Calculated properties

Within DFT (PBEsol), SnPbGe6Te8 [Cm] is found to have a formation energy of -0.15 eV/atom.
A nanosheet of ordered Ta0.5Nb0.5SSe [Cm] (1 ML) was studied in rev-vdW-DF2, where its cleavage energy equals 0.40 J/m2.
The (010) surface of GaAl5P2As4 [Cm] (6.0 Å film) was studied in HSE06@PBE, where its electron affinity equals 4.74 eV.
Within MEAM (force field), CoCu [P-3m1] is found to have a volume of 11.5 Å³/atom.
The (11-20) surface of AlCu [P-6m2] (12.4 Å film) was studied in EAM (force field), where its surface energy equals 1.42 J/m2.
Within DFT (PBEsol), a neutral S-on-Pt antisite in PtS [P42/mmc] (under -1% of biaxial strain in the (001) plane, 32-atom cell, Pt-rich) is found to have a formation energy of 2.26 eV.
Within DFT (PBE), the (11-20) surface of PbCdSeTe [R3m] (8.7 Å film) is found to have a calculated band gap of 1.65 eV.
Within DFT (r2SCAN), Nb3VC2(11-20) surface [P3m1] (thickness t = 6.2 Å) is found to have a surface energy of 3.21 J/m2.
Within DFT (PBEsol), a neutral N vacancy in TiN [I4/mmm] (under +0.75% of biaxial strain in the (001) plane, 54-atom cell, Ti-rich) is found to have a formation energy of -0.98 eV.
A sheet of HfS2 was studied in HSEsol, where its ionization potential equals 6.92 eV.
The (11-20) surface of InAu2BiSb2 [R3m] (7.0 Å film) was studied in PET-OMat-S (machine-learned potential), where its surface energy equals 0.34 J/m2.
Within SevenNet-0 (machine-learned potential), Co2Si-type dinickel germanide is found to have a volume of 11.9 Å³/atom.
Within DFT (PBEsol), Fe2CoNi(001) surface [Cmcm] (thickness t = 6.2 Å) (remark: doubtful: it includes the strain energy of another functional's geometry) is found to have a surface energy of 2.36 J/m2.
Within DFT (PBEsol), the (11-20) surface of ZnFeTe2 [P-3m1] (4.2 Å film) (remark: doubtful) is found to have a work function of 4.44 eV.
Within HSE06@PBE, Li2NbBiO6 [R-3] is found to have a calculated smallest direct gap of 2.814 eV.
Within DFT (PBE), a copper substitutional on zinc (CuZn) in ordered Mg0.5Zn0.5Se [P6_3mc] (x_Cu = 12.5%) (remark: doubtful: the moment doesn't fit the electron count, so bands are partly filled on this k-mesh) is found to have a net spin moment of the cell of 0.560 μB and a largest spin moment on one atom of 0.187 μB.
ordered W0.5Mo0.5Se0.5Te1.5 [Pm] was studied in DFT (LDA), where its hole mass (harmonic mean over directions) equals 1.506 m_e.
Within DFT (PBE), the (10-10) surface of greenockite (cadmium sulphide) (thickness t = 3.6 Å) is found to have a mean distance to the nearest neighbour of 2.478 Å, a distance between the film's outermost nuclei of 1.703 Å and a shortest distance between two atoms of 2.478 Å.
Within PBE+D3(BJ), NbW2MoS8 [Pmm2] is found to have a lattice constant a of 3.191 Å, a lattice constant b of 11.96 Å and a lattice constant c of 5.532 Å.
A neutral vacancy on the nitrogen sublattice (VN) in cubic copper(I) nitride (32-atom cell, N-rich growth conditions) was studied in DFT (PBEsol), where its formation energy equals 1.19 eV.
The (100) surface of RuPdGe2 [P21] (14.7 Å film) was studied in DFT (PBEsol), where its density of states within about 0.2 eV of the Fermi level equals 0.311 states/eV per atom.
CsRbSnCl6 [F-43m] was studied in DFT (PBE) (remark: doubtful), where its hole mass (harmonic mean over directions) equals 1.597 m_e.
Experiment gives PbI2 (P63mc) a volume of 41.84 Å³/atom (diffraction). Within PBE+D3(BJ), 4H-lead(II) iodide is found to have a volume of 41.9 Å³/atom.
ordered Cd0.25Hg0.25Zn0.5Se [P3m1] was studied in HSE06@PBE, where its calculated widest gap near the Fermi level equals 1.027 eV and its calculated gap between filled and empty levels equals 1.027 eV.